First-principles data

monoclinic Cu2FeS3 in Cc, (13-1)-oriented surface; r2SCAN meta-GGA; surface energy: 0.55 J m-2
tetragonal MgNi2Si2 in I4/mmm, (103)-oriented surface; RPBE; RPBE adsorption energy of H: -0.35 eV; RPBE adsorption energy of S: -1.37 eV; DFT-RPBE ΔΔE_ads(H − S): 1.02 eV
monoclinic AcIr2Si2 in P21/c, (011)-oriented surface; r2SCAN meta-GGA; electron work function: 2.91 eV
orthorhombic MgPtSi in Pnma; r2SCAN meta-GGA; ΔEf: -0.77 eV/atom
tetragonal CaYNi2Ga2 in P4mm; r2SCAN meta-GGA; ΔEf: -0.51 eV/atom
tetragonal Ba5Sr3Ca8Si8 in P4mm; r2SCAN+rVV10; calculated VBM–CBM gap: 0.36 eV
monoclinic Si4O7Te in Cm, (10-1)-oriented surface; r2SCAN+rVV10; ionization energy (IE) calculated with a semilocal XC functional: 6.29 eV; electron affinity (semilocal DFT): 2.40 eV
triclinic Nd2Si2O7 in P-1; HSE06 hybrid DFT; ε∞: 3.27; frequency of the softest optical mode at the Brillouin-zone center: 45 cm^-1; highest zone-centre vibrational frequency including the LO shift: 1084 cm^-1
tetragonal NaGd2Os5Si5 in P4/nmm; r2SCAN meta-GGA (remark: the magnetic order is undecided); net magnetic moment μ: 1.11 μB/atom
hexagonal AgCoO2 in P63/mmc, (21-30)-oriented surface, spin-restricted; r2SCAN+U+rVV10; surface energy: 1.91 J m-2
tetragonal AgIn3P2Te2 in P-4m2, (001)-oriented surface; band alignment (HSE06, as a correction to r2SCAN+rVV10); height of the HSE06 conduction band edge above the water reduction level at pH 7: -0.09 eV; HSE06 driving force for water oxidation at pH 7: -0.27 eV; minimum HSE06 band-edge margin of the lowest-energy surface for straddling the water redox potentials at neutral pH: -0.27 eV
orthorhombic CsSc4Ir12Zn2Sn2 in Cmmm; r2SCAN meta-GGA; volume: 18.3 A^3/atom
CsAuIn2S4 in P-3m1; r2SCAN+rVV10; K0: 57 GPa
tetragonal B2TeF6 in P41; r2SCAN+rVV10; volume: 17.0 A^3/atom
trigonal YGaTe in P-3m1; r2SCAN+rVV10; volumetric mass density: 5.56 g/cc; cohesive energy per atom: 4.30 eV/atom; electronic DOS g(EF): 0.242 per eV per atom
orthorhombic TlPrF4 in Pnma, ion: F, by: vacancy, directions: 1; r2SCAN (on a learned potential's structures, which DFT didn't relax again where its forces were small, with any size correction from that potential's own relaxations); F vacancy migration barrier along the lowest-energy path: 0.33 eV
orthorhombic Ni5Al2O8 in Immm, (101)-oriented surface; r2SCAN+U; surface energy: 2.15 J m-2
cubic Os2TaAl in Fm-3m, (331)-oriented surface; r2SCAN+rVV10; surface energy: 3.81 J m-2
rhombohedral Ta2VCdP2S2 in R-3m; r2SCAN meta-GGA; K0: 80 GPa
rhombohedral La3AcTi4O14 in R-3m; r2SCAN+U; shear elastic modulus: 92 GPa; elastic modulus: 237 GPa
CuSi2BN4 in Pmn21; HSE06 hybrid DFT; net magnetic moment μ: 0.00 μB/atom
cubic Ti13Ir4Pd15N6 in Pm-3m; DFT (PBEsol); net magnetic moment μ: 0.00 μB/atom
Sr2MgPt2 in Immm; r2SCAN meta-GGA; volumetric mass density: 7.94 g/cc; decomposition energy (negative if stable): 10 meV/atom; cohesive energy per atom: 4.16 eV/atom; electronic DOS g(EF): 0.44 per eV per atom
rhombohedral perovskite LaGaO3; r2SCAN+U; calculated direct band gap: 4.58 eV; vs measured: LaGaO3 (orthorhombic perovskite, Pnma): band gap 4.4 eV
tetragonal SrGeO3 in I41/a; HSE06 hybrid DFT; calculated VBM–CBM gap: 4.02 eV; vs measured: SrGeO3 (cubic perovskite, Pm-3m): band gap 2.7 eV
rhombohedral RbHf3ZrN5 in R3m; r2SCAN meta-GGA; net magnetic moment μ: 0.00 μB/atom
tetragonal BaSnAs2 in I4/mcm; HSE06 hybrid DFT; calculated VBM–CBM gap: 0.28 eV
rhombohedral TlInSe2 in R-3m; a fit to the RPA's screening (on r2SCAN's bands); screening wave vector: 1.20 Å⁻¹
tetragonal ZnIn2S4 in I-4; HSE06 hybrid DFT; calculated direct band gap: 2.66 eV; vs measured: ZnIn2S4 (hexagonal, P63mc): band gap 2.4 eV (powder, UV-vis diffuse reflectance)
orthorhombic BaW4N6 in Pmm2; r2SCAN meta-GGA; volume: 12.6 A^3/atom
triclinic Cu2ReO5 in P-1; r2SCAN meta-GGA (remark: the magnetic order is undecided); maximum on-site magnetic moment: 0.43 Bohr magnetons; magnetization: 0.11 T; abs((N_↑ − N_↓)/(N_↑ + N_↓)) at EF: 100 %; magnetic energy difference ΔE = E_other − EFM (lowest-energy other order): 0.9 meV per magnetic atom
tetragonal PdInSn in P42/mmc; r2SCAN meta-GGA; net magnetic moment μ: 0.00 μB/atom